{"compound": "ordered Al0.25In0.5Ga0.25P0.25Sb0.75", "space_group": "Pm", "method": "DFT (LDA)", "atomic volume [Å^3/atom]": 28.6}
{"compound": "KTlGe2Br6", "space_group": "R3", "method": "DFT-PBEsol", "remark": "doubtful", "εs": 47.6}
{"compound": "CdI2-type hafnium disulphide", "system": "+3% uniaxial strain along [1-100], other dimensions held", "method": "r²SCAN+D3(BJ)", "computed direct gap Eg,dir [eV]": 2.082}
{"compound": "ordered Sc0.5In0.25Al0.25N", "space_group": "P2/m", "method": "DFT-r2SCAN", "remark": "doubtful", "mh* (harmonic average over directions) [m₀]": 0.488}
{"compound": "Nb7Au", "space_group": "P4/mmm", "method": "DFT (LDA)", "average DOS within approximately ±0.2 eV of the Fermi level [states/eV per atom]": 0.894}
{"compound": "GaAlBAs3", "space_group": "P3m1", "system": "at 7.5 GPa", "method": "PET-OMat-S (machine-learned potential)", "lattice thermal conductivity (κxx + κyy + κzz)/3 at 300 K [W/mK]": 21.27, "κ_lat ⊥ c at 300 K [W/mK]": 25.40, "lattice thermal conductivity κL along c at 300 K [W/mK]": 12.99, "lattice thermal conductivity (κxx + κyy + κzz)/3 at 300 K with one isotope per element [W/mK]": 21.55}
{"compound": "CaTiN2", "space_group": "Pmmn", "method": "DFT-r2SCAN", "atomic volume [Å^3/atom]": 13.4, "measured": "volume 13.41 Å³/atom (293 K, diffraction)"}
{"compound": "MgIrAgIn", "space_group": "F-43m", "method": "SCAN", "E_form [eV atom⁻¹]": -0.25}
{"compound": "CsPb2F5", "space_group": "I4/mmm", "system": "-0.8% uniaxial strain along [100]", "method": "DD-r²SCANH", "computed energy band gap [eV]": 6.42}
{"compound": "Zr3RhPd2Al3", "space_group": "P-62m", "method": "optB88-vdW", "atomic volume [Å^3/atom]": 17.7}
{"compound": "Ta2W2Mo", "space_group": "I4mm", "system": "+3% uniaxial strain along [100]", "method": "EAM (force field)", "ΔE vs. the undeformed cell [meV atom⁻¹]": 10.65, "applied uniaxial stress (σ > 0 for tension) [GPa]": 6.645}
{"compound": "AsSeCl", "space_group": "P21/m", "method": "DFT (LDA)", "remark": "without LO-TO splitting", "highest-frequency Γ mode without LO–TO splitting [1/cm]": 275}
{"compound": "TiCu3", "space_group": "P4/mmm", "method": "PET-OMAD-S (machine-learned potential)", "elastic constant C44 [GPa]": 93.64, "Poisson's ratio (Voigt–Reuss–Hill average)": 0.347, "longitudinal wave velocity of the polycrystalline aggregate [km/s]": 5.030, "transverse acoustic velocity vT in polycrystalline form [km/s]": 2.437, "Debye characteristic temperature from elastic data [K]": 351.8}
{"compound": "La2IrAg", "space_group": "R3m", "method": "DFT-HSE06", "E_form [eV atom⁻¹]": -0.55}
{"compound": "SrAgO2", "space_group": "P4/mmm", "method": "MACE-MPA-0 (machine-learned potential)", "elastic constant C44 [GPa]": 18.90, "Poisson's ratio (Voigt–Reuss–Hill average)": 0.287, "longitudinal wave velocity of the polycrystalline aggregate [km/s]": 4.707, "transverse acoustic velocity vT in polycrystalline form [km/s]": 2.573, "Debye characteristic temperature from elastic data [K]": 343.9}
{"compound": "Mg2ZnCdTe4", "space_group": "Pm", "method": "DFT-r2SCAN", "average electron effective mass [m₀]": 0.17}
{"compound": "ordered NaLiS0.5Se0.5", "space_group": "P4mm", "method": "PET-OMat-S (machine-learned potential)", "lowest optical phonon frequency at Γ (imaginary shown as negative) [1/cm]": 108.0}
{"compound": "ordered RbMg0.5Cd0.5F3", "space_group": "Fm-3m", "system": "+0.75% biaxial strain in the (001) plane", "method": "DFT-PBEsol", "remark": "without LO-TO splitting", "highest-frequency Γ mode without LO–TO splitting [1/cm]": 478}
{"compound": "cesium lead tribromide (CsPbBr3)", "space_group": "I4/mcm", "method": "DFT (LDA)", "E_form [eV atom⁻¹]": -1.68}
{"compound": "NaLiSrSiO4", "space_group": "I-4", "method": "DFT-PBEsol", "computed direct gap Eg,dir [eV]": 5.010}
{"compound": "Ca3EuSn8", "space_group": "P-3m1", "method": "PET-OMat-S (machine-learned potential)", "elastic constant C44 [GPa]": 23.40, "Γ-point frequency of the computational cell's topmost phonon branch [1/cm]": 164.1, "enthalpy of mixing ΔH_mix from the P-3m1 end members CaSn2 and EuSn2 [meV atom⁻¹]": 4.758, "Poisson's ratio (Voigt–Reuss–Hill average)": 0.319, "longitudinal wave velocity of the polycrystalline aggregate [km/s]": 3.159, "transverse acoustic velocity vT in polycrystalline form [km/s]": 1.627}
{"compound": "W4PdSi5", "space_group": "P4/mmm", "method": "PET-MAD-S 1.6 (machine-learned potential)", "B0 [GPa]": 217}
{"compound": "ordered TiTa0.5Nb0.5N2", "space_group": "P3m1", "method": "DFT-PBEsol", "remark": "without LO-TO splitting", "highest-frequency Γ mode without LO–TO splitting [1/cm]": 655}
{"compound": "ordered TiSnTe1.5S0.5Se2", "space_group": "P1", "system": "+2.4% shear strain between [010] and [001]", "method": "DFT-HSE06", "remark": "without LO-TO splitting", "highest-frequency Γ mode without LO–TO splitting [1/cm]": 412}
{"compound": "Ba2SrS3", "space_group": "Immm", "method": "HSEsol", "computed energy band gap [eV]": 3.09}
{"compound": "ScZr3C", "space_group": "Pm-3m", "system": "on the lattice of ScZr3O", "method": "LAK", "remark": "doubtful", "average DOS within approximately ±0.2 eV of the Fermi level [states/eV per atom]": 1.018}
{"compound": "A15 Fe", "space_group": "Pm-3n", "method": "DFT-r2SCAN", "lowest optical phonon frequency at Γ (imaginary shown as negative) [1/cm]": 107.4}
{"compound": "PbCd3Zn2Se6", "space_group": "Cm", "method": "evGW0@r²SCAN", "computed energy band gap [eV]": 2.13}
{"compound": "Ta2GeB", "space_group": "P63/mmc", "method": "SCAN", "atomic volume [Å^3/atom]": 14.4}
{"compound": "ordered BeS0.5Te0.5", "space_group": "I-42d", "method": "PET-OMat-S (machine-learned potential)", "remark": "without LO-TO splitting", "highest-frequency Γ mode without LO–TO splitting [1/cm]": 581}
{"compound": "Ga2STe2", "space_group": "Imm2", "method": "DFT-PBEsol", "atomic volume [Å^3/atom]": 27.9}
{"compound": "Be2SnSiP4", "space_group": "I-4", "system": "+3% biaxial strain in the (001) plane", "method": "optB86b-vdW", "ΔE vs. the undeformed cell [meV atom⁻¹]": 14.69, "mean in-plane stress (negative in compression) [GPa]": 4.145}